DFT results

According to PET-OMat-S (machine-learned potential), PtCo7Ge7Si (Cm) (-1% biaxial strain in the (010) plane) has an average volume per atom of 13.5 A^3/atom.
At the GGA-PBEsol level, ordered Hf0.5Ti0.5N (P4/mmm) (+3.6% shear strain between [100] and [001]) shows an electronic density of states near the Fermi level (within about 0.2 eV) of 0.399 states/eV per atom and a ⟨vF⟩ of 7.480 10⁵ m/s.
According to GW (G0W0 from PBE), zinc metasilicate (ZnSiO3) (Cm) has a calculated bandgap of 3.09 eV.
When unstrained CrSb (P63/mmc) is measured, the volume is 19.88 Å³/atom (diffraction). According to GGA-PBE, NiAs-type chromium antimonide (+2% uniaxial strain along [11-20]) has an average volume per atom of 20.8 A^3/atom.
According to r²SCAN, ordered Cd0.5Mg0.5S0.5Se0.5 (P3m1) (at 4 GPa) has an average volume per atom of 24.1 A^3/atom.
At the GGA-PBEsol level, ordered Sn0.25Si0.75O2 (C2) shows an average nearest-neighbor distance at the 4-coordinate Sn site of 1.944 angstrom.
At the r²SCAN level, Tl2NiAsO4 (P2_1) shows a largest on-site spin moment of 1.020 μB.
When BaMnSb2 (I4/mmm) is measured, the volume is 31.22 Å³/atom (diffraction). According to SevenNet-l3i5 (machine-learned potential), BaMnSb2 (I4/mmm) has an average volume per atom of 31.0 A^3/atom.
At the PBE+D3(BJ) level, Ta2WS6 (Cm) (+2.25% biaxial strain in the (001) plane) shows a lattice parameter a of 5.768 angstrom, a lattice parameter b of 9.991 angstrom, a unit-cell edge length c of 6.189 angstrom, a crystal density of 7.231 g cm⁻³, a mean nearest-neighbor separation of 2.443 angstrom and a minimum first-shell distance around W of 2.432 angstrom.
At the r²SCANh level, ordered ZnS0.75Se0.25 (P3m1) shows a calculated minimum direct band gap of 2.652 eV.
At the GGA-PBEsol level, ScCu2InO4 (C2/m) (+3% uniaxial strain along [001]) shows a calculated bandgap of 1.12 eV.
Measurements on unstrained CuInO2 (3-layer polytype, R-3m) find a highest zone-centre phonon of 678 cm⁻¹ (powder, Raman). At the SevenNet-l3i5 (machine-learned potential) level, delafossite CuInO2 (R-3m) (+1.6% biaxial strain in the (11-20) plane) (remark: without LO-TO splitting) shows a highest optical phonon frequency at Γ of 589 1/cm.
Experimentally, unstrained Y3ReB7 (Cmcm) has a volume of 11.98 Å³/atom (diffraction). At the PET-OMat-S (machine-learned potential) level, Y3ReB7 (Cmcm) (-0.8% biaxial strain in the (001) plane) shows an average volume per atom of 11.7 A^3/atom.
At the GGA-PBE level, In5Au2Sb7 (R3m) shows an average volume per atom of 34.8 A^3/atom.
According to GGA-PBEsol, CuZnS2 (P3m1) has an average volume per atom of 18.0 A^3/atom.
At the GGA-PBE level, Cd3S2Se (P3m1) (-3% biaxial strain in the (0001) plane) shows an energy difference ΔE with respect to the unstrained lattice of 14.81 meV atom⁻¹ and an average of the two in-plane principal stresses (tension taken as positive) of -2.766 GPa.
In the lab, AuSn (P63/mmc) shows a formation enthalpy of -30.8 kJ/mol (solution calorimetry). At the GGA-PBEsol level, δ-AuSn (P6_3/mmc) shows a ΔEf of -0.21 eV atom⁻¹.
Experiment gives MgF2 (P42/mnm) an optical gap of 11.8 eV (single crystal). At the GW (G0W0 from PBE) level, fluorite-type magnesium fluoride shows a calculated minimum direct band gap of 11.17 eV.
According to PET-OMat-S (machine-learned potential), Sr3MgFe2O6 (P4/mmm) has a second-order elastic constant C44 of 38.13 GPa, a Hill-averaged Poisson ratio of 0.237, a longitudinal sound speed in the polycrystalline material of 5.942 km/s, a polycrystalline shear wave velocity of 3.490 km/s and a Debye temperature (elastic) of 474.5 K.
According to GGA-PBE, CdSnSi2O7 (C2) (-0.75% biaxial strain in the (001) plane) has a longest Sn–neighbour distance in the first coordination sphere of 2.103 angstrom and a relative change in the (001) interplanar spacing of 0.786 %.
According to GGA-PBE, ordered Zn0.25Cd0.75O (P-43m) (+1% biaxial strain in the (001) plane, other dimensions held) has a mean nearest-neighbor separation of 2.103 angstrom, a minimum first-shell distance around O of 2.026 angstrom and a longest O–neighbour distance in the first coordination sphere of 2.232 angstrom.
According to GFN1-xTB (tight binding), WSSe (P-3m1) (+3% biaxial strain in the (0001) plane, other dimensions held) has an energy difference ΔE with respect to the unstrained lattice of 21.19 meV atom⁻¹ and an average of the two in-plane principal stresses (tension taken as positive) of 5.966 GPa.
At the rev-vdW-DF2 level, WPCl (P-6m2) shows a lattice parameter a of 3.032 angstrom, a unit-cell edge length c of 13.22 angstrom, a crystal density of 7.898 g cm⁻³ and a mean nearest-neighbor separation of 2.515 angstrom.
At the GLLB-SC level, a sheet of CaBr2 (on the lattice of PbBr2) shows a calculated minimum direct band gap of 8.953 eV.